Simulation summary

intermetallic Ru2NiCu in R-3m, (11-20) surface, 7.8 Å film
functional: PBEsol
surface energy per unit area: 2.75 J/m²

intermetallic Fe4Co in C2/m, (100) surface, 3.5 Å film
functional: r2SCAN
remark: doubtful: it includes the strain energy of another functional's geometry
surface energy per unit area: 3.34 J/m²

InSbSeTe2 in R3m, two-dimensional structure, 3 layers
functional: LDA
remark: doubtful
E_vac − E_CBM: 4.99 eV

chalcopyrite AgGaS2 in I-42d, (110) surface, 8.0 Å film
functional: HSE06@PBE
calculated min. direct gap: 2.810 eV
experimental value: bulk AgGaS2 (I-42d): band gap = 2.73 eV

BaPCl in Cc, (010) surface, 4.7 Å film
functional: PBEsol
E_vac − E_CBM: 2.58 eV

intermetallic InSn, (010) slab, about 10 Å thick ({110} on the underlying cubic axes), with Cd for the outermost In
functional: PBEsol
average nearest-neighbor distance ⟨dNN⟩: 3.054 Å
thickness t measured between outermost atomic centres: 7.817 Å
nearest-neighbour distance from a substitution site to the rest of the slab: 3.007 Å

scandium gallium aluminum oxide (ScGaAl2O6) in R3, neutral V_O (site 1 of 2), 40-atom cell
functional: r2SCAN
average outward displacement of the defect's nearest neighbors: -0.050 Å
maximum atomic displacement in the host lattice: 0.231 Å

magnesium tantalum oxide (MgTa2O6) in Pmn2_1, neutral Mg_i, 36-atom cell
functional: PBEsol
maximum atomic displacement in the host lattice: 0.244 Å